Calculated properties

BaCu2TiTe3Se (space group P1) by r2SCAN+D3(BJ)-ATM (remark: doubtful) => mean high-frequency relative permittivity 9.507, orientationally averaged refractive index in the long-wavelength limit 3.083
grossite (CaAl$_{4}$O$_{7}$) by HSE06 => atomic volume 12.4 Å3/atom; vs measured: volume 12.40 Å³/atom (diffraction)